formula; symmetry; system; experimental value; functional; volume [Å³ per atom]
Nb-Pt compound NbPt3; I4/mmm; -; NbPt3 (P21/m): volume = 15.35 Å³/atom (diffraction); SOGGA; 15.2
Ta-Pd-Sn compound Ta6PdSn; P3; -; -; GGA-PBEsol; 17.6
BrNiO3Sr2; P4/nmm; -; -; r²SCAN; 16.6
A15 V3Si; Pm-3n; +0.5% uniaxial strain along [110]; unstrained V3Si (Pm-3n): volume = 13.15 Å³/atom (diffraction); GGA-PBEsol; 12.6
Cr-Au compound Cr3Au; Pm-3n; -; -; GGA-PBEsol; 12.7
zirconium molybdenum germanide (Zr2MoGe2); P4/mbm; (100) biaxial strain, ε = +2%; -; MACE-MPA-0 (machine-learned potential); 18.2
potassium lanthanum tin oxide (KLaSn2O6); P4/mmm; -; -; TPSS; 13.6
niobium tungsten selenide (Nb4WSe10); R3m; -; -; r2SCAN+rVV10; 21.8
sodium lithium actinium phosphide (NaLi2AcP2); P-3m1; ε_[0001] = -1.6%, uniaxial; -; GGA-PBEsol; 19.6
titanium vanadium sulfide (Ti3VS6); R-3; -; -; GGA-PBEsol; 16.5
C18H16N4O2; P-1; at 4 GPa; C18H16N4O2 (P-1) at ambient pressure: volume = 9.43 Å³/atom (293 K, diffraction); rVV10; 7.6
TiW2; P63/mmc; -; -; r²SCAN; 17.2
BaCu2GeS4; I-42m; -; BaCu2GeS4 (P31): volume = 21.65 Å³/atom (diffraction); HSE; 21.7
delta-TaN; Fm-3m; at 5 GPa; TaN (P6/mmm) at ambient pressure: volume = 11.28 Å³/atom (diffraction); PET-OMat-S (machine-learned potential); 10.6
NiO8PdSi2; Imm2; -; -; GGA-PBEsol; 8.7
sodium thallium scandium chloride (Na2TlScCl6); P4/mmm; -; -; PET-OMAD-S (machine-learned potential); 31.3